{"formula": "Rb2CuVS4", "sg": "Fddd", "case": "on the r2SCAN+rVV10 structure", "xc": "PBE0", "calculated band gap [eV]": 3.0}
{"formula": "Mo5Ge3", "sg": "P63/mcm", "xc": "PBE0", "lattice constant a [Å]": 7.410, "lattice constant c [Å]": 5.066}
{"formula": "tetragonal rutile SnO2", "xc": "HSE06", "calculated least direct gap [eV]": 2.94, "experiment": "band gap = 3.6 eV (rutile, single crystal)"}
{"formula": "C40 NbSi2", "xc": "HSEsol", "energy of formation [eV/atom]": -0.7, "experiment": "formation enthalpy = -138.1 kJ/mol (hexagonal, 298 K)"}
{"formula": "AlB2-type HfB2", "xc": "HSE06+D3", "energy of formation [eV/atom]": -1.2, "experiment": "formation enthalpy = -323.3 kJ/mol (298 K, Langmuir evaporation near 2600 K)"}
{"formula": "CdI2-type FeI2", "case": "on the r2SCAN+U+rVV10 structure", "xc": "mTASK", "calculated band gap [eV]": 1.6}
{"formula": "normal spinel MgAl2O4", "xc": "LDA", "remark": "the highest of several", "LO phonon at Γ [cm⁻¹]": 848}
{"formula": "AlH3", "sg": "R-3c", "xc": "optB86b-vdW", "lattice constant a [Å]": 4.416, "lattice constant c [Å]": 11.836, "experiment": "a = 4.449, c = 11.804 Å (α)"}
{"formula": "γ(H)-Bi2MoO6", "xc": "r2SCAN+rVV10", "energy of formation [eV/atom]": -1.8}
{"formula": "Cs2Ag2TiS4", "sg": "P42/mcm", "xc": "r2SCAN", "volume [Å³/atom]": 28, "experiment": "volume = 27.35 Å³/atom (153 K, diffraction)"}
{"formula": "B4C", "sg": "Cm", "case": "on the r2SCAN structure", "xc": "r2SCAN with independent particles and HSE06's gap", "electronic permittivity": 6.64}
{"formula": "MgCu2-type CaAl2", "xc": "r2SCAN", "isotropic shear modulus [GPa]": 45.4, "isotropic Young's modulus [GPa]": 109, "isotropic Poisson's ratio": 0.201, "elastic constant C11 [GPa]": 123, "elastic constant C12 [GPa]": 29.7, "elastic constant C13 [GPa]": 29.7, "experiment": "Young's modulus = 85.5 GPa (nanoindentation), C11 = 97 GPa"}
{"formula": "Tl-2212 (Tl2Ba2CaCu2O8)", "xc": "rVV10", "lattice constant a [Å]": 3.886, "lattice constant c [Å]": 30.229, "experiment": "a = 3.85 Å"}
{"formula": "Ca10Ge16B6O51", "sg": "Pba2", "xc": "r2SCANh", "volume [Å³/atom]": 11}
{"formula": "zinc-blende MnS", "xc": "PBE+U", "remark": "without LO-TO splitting", "top optical phonon [cm-1]": 268, "experiment": "MnS (rock salt, Fm-3m): highest zone-centre phonon = 185 cm⁻¹ (infrared reflectance)"}
{"formula": "InBr3", "sg": "C2/m", "xc": "vdW-DF-cx", "lattice constant a [Å]": 6.743, "lattice constant b [Å]": 11.673, "lattice constant c [Å]": 6.748, "cell angle β [degrees]": 108.88, "experiment": "a = 6.646, b = 11.641, c = 6.633 Å (diffraction, on the paper's own axes)"}
{"formula": "C15 Laves phase TaV2", "xc": "rev-vdW-DF2", "bulk modulus [GPa]": 203, "experiment": "bulk modulus = 194 GPa (resonant ultrasound spectroscopy)"}
{"formula": "K2WO4", "sg": "C2/m", "xc": "PBEsol", "volume [Å³/atom]": 18, "experiment": "volume = 18.36 Å³/atom (diffraction)"}
{"formula": "hexagonal GaS", "xc": "rVV10, Reuss's bound, as under hydrostatic pressure", "bulk modulus [GPa]": 32, "experiment": "bulk modulus = 37 GPa"}
{"formula": "Y2Fe14B", "sg": "P42/mnm", "xc": "BLYP", "spin moment of Y [μB]": 0.23, "spin moment of Fe [μB]": 2.71, "spin moment of B [μB]": 0.17, "experiment": "ordered moment = 1.95 μB (for Fe, 4c site, neutron diffraction)"}
{"formula": "L12 FePd3", "xc": "r2SCAN", "spin moment of Fe [μB]": 3.57, "spin moment of Pd [μB]": 0.35, "experiment": "ordered moment = 3.1 μB (ordered, for Fe), ordered moment = 0.42 μB (ordered, for Pd)"}
{"formula": "BaFeSi4O10", "sg": "P4/ncc", "xc": "PBE+D3", "remark": "D3 may have made this false", "volume [Å³/atom]": 14, "experiment": "volume = 14.19 Å³/atom (diffraction)"}
{"formula": "cubic CaZrO3", "sg": "Pm-3m", "xc": "SCAN", "energy of formation [eV/atom]": -3.4, "experiment": "CaZrO3 (Pnma): formation enthalpy = -1765.2 kJ/mol (298 K)"}
{"formula": "Mg2Pb", "sg": "Fm-3m", "xc": "optB86b-vdW", "elastic constant C33 [GPa]": 64.8, "elastic constant C44 [GPa]": 28.5, "elastic constant C66 [GPa]": 28.5, "experiment": "C44 = 30.9 GPa"}
{"formula": "Mn4Nb2O9", "sg": "P-3c1", "xc": "HSEsol", "remark": "in its own antiferromagnetic order", "net moment [μB/atom]": 0.0}
{"formula": "L21 Ru2VGe", "xc": "revTPSS", "net moment [μB/atom]": 0.2}
{"formula": "tephroite (Mn2SiO4)", "xc": "revPBE", "volume [Å³/atom]": 12, "experiment": "volume = 11.62 Å³/atom (diffraction)"}
{"formula": "zinc-blende BP", "xc": "PET-OMAD, harmonic, on a structure that the potential relaxed and DFT didn't", "TO phonon at Γ [cm⁻¹]": 793, "experiment": "zone-centre TO phonon = 24.6 THz"}
{"formula": "chalcopyrite CuInTe2", "xc": "HSE06", "isotropic shear modulus [GPa]": 21.5, "isotropic Young's modulus [GPa]": 55.9, "isotropic Poisson's ratio": 0.298, "elastic constant C11 [GPa]": 64.1, "elastic constant C12 [GPa]": 37.2, "elastic constant C13 [GPa]": 37.1, "experiment": "Young's modulus = 64 GPa (chalcopyrite, ultrasound), Poisson's ratio = 0.313"}
{"formula": "α-As2Te3", "sg": "C2/m", "xc": "HSE06+D3", "bulk modulus [GPa]": 40, "experiment": "bulk modulus = 24 GPa (powder, high-pressure X-ray diffraction)"}
{"formula": "C15 YRh2", "xc": "r2SCAN+rVV10", "lattice constant a [Å]": 7.472, "experiment": "a = 7.459 Å (diffraction)"}
{"formula": "CrBr3", "sg": "R-3", "xc": "PBE+U", "energy of formation [eV/atom]": -0.9, "experiment": "formation enthalpy = -432.6 kJ/mol (298.15 K)"}